Computed values

- Zn3Li4 (R-3m), relaxed from R-3m: WC volume 14.1 Å³ per atom
- CoMnV6 (Cmmm), external pressure of 5 GPa: r²SCAN volume 12.0 Å³ per atom
- Au2Ge (Fm-3m): OFR2 volume 19.0 Å³ per atom
- Bi2RaO6 (P-31m): PET-MAD-S 1.6 (machine-learned potential) volume 17.8 Å³ per atom
- O3-CrLiO2, uniaxial strain ∥ [0001]: +0.8%: rigid-ion Morse (force field) (remark: not the ground state) volume 8.8 Å³ per atom; vs experiment: unstrained CrLiO2 (R-3m): volume = 8.76 Å³/atom (diffraction)
- Ga2Al4P3Sb3 (P-4m2), -2.4% biaxial strain in the (001) plane: r²SCAN volume 23.9 Å³ per atom
- Zr4HfC4O (I4/mmm): r²SCAN volume 12.8 Å³ per atom
- Rh8Mo (I4/mmm): PET-MAD-S 1.6 (machine-learned potential) volume 13.8 Å³ per atom
- Cu4Ru3 (R3m): PET-OMat-S (machine-learned potential) volume 13.0 Å³ per atom
- B19 MoIr (Pmma): HSE06 volume 14.5 Å³ per atom; vs experiment: volume = 14.64 Å³/atom (diffraction)
- AgCu2Ga (P4/mmm): PET-OMat-S (machine-learned potential) volume 14.2 Å³ per atom
- Hg3MgSr2 (Cm): LDA volume 25.3 Å³ per atom